Formula & Space group & System & experiment & Method & Remark & Result \\
\hline
monoclinic Sr₂NbN₃ & No. 15 & - & - & r2SCAN+rVV10 & - & volume per atom 17.5 Å³ per atom \\
orthorhombic CsInSeCl₂ & No. 62 & - & - & r2SCAN+rVV10 & - & magnetic moment 0.00 μ_B/atom \\
orthorhombic K₂ZnTe₂ & No. 72 & temperature: 300 & - & r2SCAN & - & maximum directional lattice thermal conductivity at 300 K from the Boltzmann transport equation with r2SCAN 1.40 W/(m K); Tr(κL)/3 of the isotopically pure material at 300 K (BTE, r2SCAN functional) 0.96 W/(m K); fractional four-phonon contribution to the inverse lifetime of heat-carrying phonons at 300 K from Boltzmann transport theory at the r2SCAN level 11 %; phonon mean free path at 50% cumulative lattice thermal conductivity at 300 K (BTE, r2SCAN) 16.5 nm \\
cubic Cs₂PdCl₆ & No. 225 & - & - & r2SCAN+rVV10 & - & volume per atom 28.8 Å³ per atom \\
Ca3Pd & Cmcm & - & - & r2SCAN & - & volume per atom 31.7 Å³ per atom \\
tetragonal La₂HgO₂S₂ & No. 137 & - & - & HSE06 & - & magnetic moment 0.00 μ_B/atom \\
cubic RaSr₂Ca & No. 225 & - & - & r2SCAN & - & magnetic moment 0.00 μ_B/atom \\
trigonal Sc₃Cd₃CN & No. 156 & - & - & a learned potential, on slabs that it relaxed and DFT didn't & - & average surface energy of the equilibrium crystal shape from slabs relaxed with a machine-learned potential rather than DFT 1.12 J m-2; Wulff area fraction of the main facet family from slabs relaxed with a machine-learning potential but not with DFT 38 %; flatness of the equilibrium crystal shape from slabs relaxed with a machine-learning potential rather than DFT 1.21; elongation of the equilibrium crystal shape from slabs relaxed with a machine-learned potential rather than DFT 1; Wulff shape sphericity (MLIP-relaxed slabs, no DFT relaxation) 0.86 \\
monoclinic CsHgSbSe₃ & No. 9 & - & CsHgSbSe3 (Cmcm): band gap 1.6 eV (powder, diffuse reflectance) & r2SCAN+rVV10 & - & computed direct gap Eg^dir 1.66 eV \\
tetragonal ordered Na₀.₅Li₀.₅I & No. 122 & - & - & r2SCAN & - & volume per atom 38.2 Å³ per atom \\
monoclinic AgZnGaS₃ & No. 8 & - & - & r2SCAN & - & computed Kane energy EP of the lowest direct interband transition 1.28 eV; computed optical absorption edge minus bandgap 0.51 eV \\
trigonal Mn₂CrO₆ & No. 162 & - & - & r2SCAN & the magnetic order is undecided & magnetic moment 0.00 μ_B/atom \\